Al2 La1 Lu1 O6 [#121], biaxial ε$_∥$ = +3%, (001) plane by r²SCAN → volume 10.8 Å³ per atom
In6 N5 P1 [#156] by PBEsol → volume 16.9 Å³ per atom
Fe3Pt2Ni3 [P4mm], -3% uniaxial strain along [110] by PBEsol → volume 11.9 Å³ per atom
Ca1 O6 Zn5 [#8] by PBE → volume 13.2 Å³ per atom
wurtzite SiC, initial structure: wurtzite by GFN1-xTB (tight binding) → volume 11.3 Å³ per atom; vs observed: volume = 10.34 Å³/atom (diffraction)
Mn3 N1 V1 [#221] by PBE → volume 10.4 Å³ per atom
Hf1 N6 Zr5 [#12], +1% uniaxial deformation along [010] by CHGNet 0.3.0 (machine-learned potential) → volume 12.2 Å³ per atom
C4 Ge3 Si7 [#44], biaxial ε$_∥$ = +1.5%, (001) plane by MACE-MPA-0 (machine-learned potential) → volume 14.5 Å³ per atom